First-principles data

Q: What does DFT (PBEsol) give for SnSi7 (P3m1, no. 156) (in the unit cell of GeSi7)?
A: The mean NN distance is 2.334 Å and the Sn-site bond length averaged over the 4 nearest neighbours is 2.481 Å.

Task: estimate the MACE-MPA-0 (machine-learned potential) result for CdO (cadmium oxide) (F-43m, no. 216).
Answer: VRH shear modulus G 17.81 GPa, modulus of elasticity (Hill average) 50.09 GPa, C11 100.0 GPa, C12 83.83 GPa, C44 29.98 GPa and ν_H 0.406

Q: What does DFT (r2SCAN) give for L12 MnPd3 (Pm-3m, no. 221)?
A: The magnetic moment is 1.24 μB/atom.

Task: estimate the r2SCAN+D3(BJ) result for Ga5PAs4 (R3m, no. 160) (biaxially strained by +1% in the (0001) plane).
Answer: m_h* (harmonic average over directions) 0.112 mₑ

Q: What does DFT (PBE) give for BeCdZnS3 (P3m1)?
A: The Debye temperature from elastic wave velocities is 328.1 K.

Task: estimate the PBE+D3(BJ) result for Sn4S3Se5 (Cm).
Answer: volume 24.7 Å³/atom

In experiments on GdRu2SiC (Cmcm), the volume is 15.17 Å³/atom (293 K, diffraction).
Task: estimate the PBE+U result for GdRu2SiC (Cmcm, no. 63).
Answer: volume 15.3 Å³/atom

Task: estimate the DFT (PBE) result for Cu2ZnO3 (Immm).
Answer: heat of formation -0.69 eV/atom

Q: What does DFT (PBE) give for Nb5Ni4As4 (I4/m, no. 87)?
A: The lattice parameter a is 10.23 Å and the unit-cell parameter c is 3.678 Å.

Task: estimate the HSE06@PBE result for Hf2S3Se (Cm, no. 8).
Answer: calculated energy band gap 0.84 eV

Q: What does r2SCAN0 give for ScAl3N4 (Pm-3m)?
A: The calculated min. direct gap is 4.525 eV.

In experiments on SnO2 (P42/mnm), the volume is 11.92 Å³/atom (diffraction).
Task: estimate the DFT (PBEsol) result for SnO2 (tin dioxide) (P3_121, no. 152).
Answer: volume 16.4 Å³/atom